First-principles data

HfIrCoIn (110) in F-43m, 4.5 Å thin film by HSE06 (remark: doubtful: it includes the strain energy of another functional's geometry) -> surface energy σ 1.89 J m-2
SrAuAs in P63/mmc, Ge at the As position (GeAs), 1 out of 8 by LDA (remark: doubtful) -> net spin magnetisation per cell 0.014 Bohr magnetons, max. atomic spin moment m_s 0.001 Bohr magnetons
Ga4Al2NP5 in P3m1, neutral Ga interstitial (Ga(i)), 36-site supercell by HLE17 -> computed largest energy gap near the Fermi level 0.766 eV, computed energy gap between occupied and unoccupied states 0.000 eV
SrAgCuSi2 in I-4m2, Pb at the Si position (PbSi), 1 out of 10 by r²SCAN+rVV10+SOC (remark: doubtful: it includes the strain energy of another functional's geometry) -> substitutional energy 0.44 eV
Co3Cu (11-20) in R-3m, 7.4 Å thin film by PBEsol -> magnetic moment per atom 1.25 μB/atom
SnGe3Se3Te in Cm by PBEsol -> computed min. direct gap 0.256 eV
Ag5Cu3 in R-3m by EAM (force field) -> elastic stiffness c44 33.39 GPa, highest zone-center phonon frequency of the computed cell 216.4 cm^-1, ν (Hill average) 0.355, aggregate compressional wave velocity V_P 4.151 km s⁻¹, isotropic aggregate V_S 1.968 km s⁻¹, Debye temperature from elastic wave velocities 264.3 K
NiCu2Al2, (010)-oriented film, ~7 Å slab cut parallel to {001} of the tetragonal parent structure, with In occupying the outermost Al sites by HSE06 -> WF 4.37 eV
AgGa2Se4 in P-42m, Li substituting for Ag, 1 in 4 by r2SCAN -> substitutional energy -1.80 eV
VGeO4 in I-4, neutral vanadium interstitial, 30-site supercell by r2SCAN -> maximum host-atom displacement 0.589 Å
Nb4VIr5 in P4/mmm, (101) surface, 11.2 Å film by PBEsol -> mean density of states in a window of roughly ±0.2 eV centred on E_F 0.884 states/eV per atom
Mg2Pb3Se3TeS in Imm2 by r2SCAN -> average nearest-neighbor distance around S (CN = 6) 2.941 Å
Cd5ZnS4Te2 in P3m1, neutral vacant Cd site (VCd) (site 4 of 5), 36-site supercell by r2SCAN -> mean outward relaxation of the nearest neighbours around the defect -0.361 Å, maximum host-atom displacement 0.376 Å
Rh4Zn2SnSi in P4/mmm, Bi at the Sn position (BiSn), 1 out of 4 by HSE06 -> mean density of states in a window of roughly ±0.4 eV centred on E_F 0.239 states/eV per atom
ZnHfN2 in I-42d by HSE06 -> mean atomic volume 13.6 Å³/atom
Mg2Rh4SnGe in P4/mmm, neutral C interstitial, 32-atom cell by r²SCAN+SOC -> mean density of states in a window of roughly ±0.4 eV centred on E_F 0.474 states/eV per atom
Hg2Zn3S4Se in Cm by PBEsol (remark: without LO-TO splitting) -> highest phonon wavenumber at q = 0 (without LO–TO splitting) 324 cm^-1
Be2PN3 in Cmc21, As at the P position (AsP), 1 out of 6 by HSE06 -> computed largest energy gap near the Fermi level 6.087 eV, computed energy gap between occupied and unoccupied states 6.087 eV
CsLi2Sb (100) in Pmmn, 19.1 Å thin film by PBEsol -> computed electronic band gap 1.00 eV
Al4GaB5P8As2 in Cm by r2SCAN -> average nearest-neighbor distance around Ga (CN = 4) 2.290 Å, average nearest-neighbor distance around B (CN = 4) 2.103 Å
layered perovskite Sr2RuO4 by r2SCAN -> lattice parameter a 3.850 Å, c-axis lattice parameter 12.80 Å; vs measured: a = 3.872, c = 12.746 Å (295 K, synchrotron powder XRD)
Sn3ZnO4 in Amm2 by LDA (remark: doubtful: it includes the strain energy of another functional's geometry) -> formation energy per atom -1.32 eV/atom
Zr6C3O2 in C2/m, (110) surface, 4.7 Å film by BEEF-vdW -> computed electronic band gap 0.00 eV
InBiSe2 (11-20) in R3m, 6.3 Å thin film by PBEsol -> electron affinity 4.00 eV